Simulation summary

According to SOGGA, cubic Laves phase YbCo₂ (remark: doubtful) has an average volume per atom of 13.5 Å3/atom. In the lab, YbCo2 (Fd-3m) shows a volume of 15.04 Å³/atom (diffraction).
At the SevenNet-l3i5 (machine-learned potential) level, hexagonal ScRuSi shows an average volume per atom of 15.5 Å3/atom.
At the DFT-PBEsol level, LaCN₂Br (P2₁/m) shows an average volume per atom of 16.4 Å3/atom.
According to WC, KIF₂ (P6₃/mmc) (+3% biaxial strain in the (10-10) plane) has an average volume per atom of 26.5 Å3/atom.
According to AM05, the yttrium scandium germanide YSc₃Ge₄ (Cm) has an average volume per atom of 19.6 Å3/atom.
According to hybrid DFT (HSE06), RbSnInBr₂Cl₄ (C2) has an average volume per atom of 36.3 Å3/atom.
According to hybrid DFT (HSE06), Ti₂Zr₂GeSi (P4mm) has an average volume per atom of 18.0 Å3/atom.
According to DFT (r2SCAN), the gold chromium sulfide AuCrS₂ (R3̄m) has an average volume per atom of 19.3 Å3/atom. In the lab, AuCrS2 (R3m) shows a volume of 18.78 Å³/atom (diffraction).
According to MS0, Sc2SSe2 (Immm) (-1.5% biaxial strain in the (001) plane) has an average volume per atom of 23.3 Å3/atom.
According to DFT (r2SCAN), RbCsPb2As2 (C2/m) has an average volume per atom of 36.5 Å3/atom.
According to EAM (force field), the Mg-Pd-Al compound Mg₂PdAl (P6₃/mmc) has an average volume per atom of 20.1 Å3/atom.
According to DFT-PBEsol, the Ti-Pt-Al compound TiPtAl₅ (P4/mmm) has an average volume per atom of 16.2 Å3/atom.
According to DFT-PBEsol, Pb₃Hg₂S₃Te₂ (R3m) has an average volume per atom of 26.2 Å3/atom.
At the OFR2 level, the cesium rubidium potassium selenide CsRbK₂Se₂ (P4mm) shows an average volume per atom of 37.0 Å3/atom.
According to DFT (LDA), TiNb2Si2C5 (P3m1) has an average volume per atom of 12.0 Å3/atom.
At the PET-OMat-S (machine-learned potential) level, the yttrium scandium aluminum nitride YSc₂AlN₄ (Cmmm) (+1.2% biaxial strain in the (010) plane) shows an average volume per atom of 11.7 Å3/atom.
According to PET-OMAD-S (machine-learned potential), the strontium molybdenum oxide SrMoO₄ (P2₁/m) has an average volume per atom of 15.2 Å3/atom. Experiment gives SrMoO4 (I41/a) a volume of 14.71 Å³/atom (diffraction).
At the DFT-PBEsol level, Ta₂Nb₂CN₃ (Pmm2) shows an average volume per atom of 10.8 Å3/atom.
At the PET-OMat-S (machine-learned potential) level, the titanium zinc cobalt nitride Ti₄ZnCoN₂ (Amm2) shows an average volume per atom of 12.2 Å3/atom.
According to HISS, the Pd-Cd compound Pd₇Cd (Fm3̄m) has an average volume per atom of 15.4 Å3/atom.
At the hybrid DFT (HSE06) level, the cesium palladium platinum hydride Cs₄PdPtH₄ (Cmmm) shows an average volume per atom of 27.5 Å3/atom.
At the MACE-MPA-0+D3(BJ) (machine-learned potential) level, the magnesium lanthanum tantalum oxide Mg₂LaTaO₆ (P2₁/c) shows an average volume per atom of 12.4 Å3/atom.
According to DFT-PBEsol, the scandium gold sulfide ScAuS₂ (P3m1) has an average volume per atom of 19.9 Å3/atom.
At the SG4 level, the ruthenium boride RuB (P6̄m2) shows an average volume per atom of 9.9 Å3/atom.
At the SOGGA11 level, SiSn (P6̄m2) (+0.8% biaxial strain in the (0001) plane) shows an average volume per atom of 27.4 Å3/atom.
According to DFT-PBEsol, the hafnium aluminum nitride Hf₃AlN₂ (Immm) has an average volume per atom of 14.5 Å3/atom.
At the DFT-PBEsol level, the Ir-Ni-Cu-Al compound IrNiCuAl (F4̄3m) shows an average volume per atom of 12.3 Å3/atom.
At the DFT-PBEsol level, half-Heusler TiIrAs (F4̄3m) shows an average volume per atom of 16.9 Å3/atom.
According to PET-OMat-S+D3(BJ) (machine-learned potential), the calcium mercury oxide Ca₂HgO₃ (R3̄m) has an average volume per atom of 16.0 Å3/atom.
According to DFT (r2SCAN), In₅As₄Sb (I4̄m2) has an average volume per atom of 29.8 Å3/atom.
According to OFR2, the vanadium palladium nitride V₂PdN (R3m) has an average volume per atom of 11.4 Å3/atom.
At the DFT-PBEsol level, the Zr-Pd-Ga compound ZrPd₂Ga (Fm3̄m) shows an average volume per atom of 16.2 Å3/atom.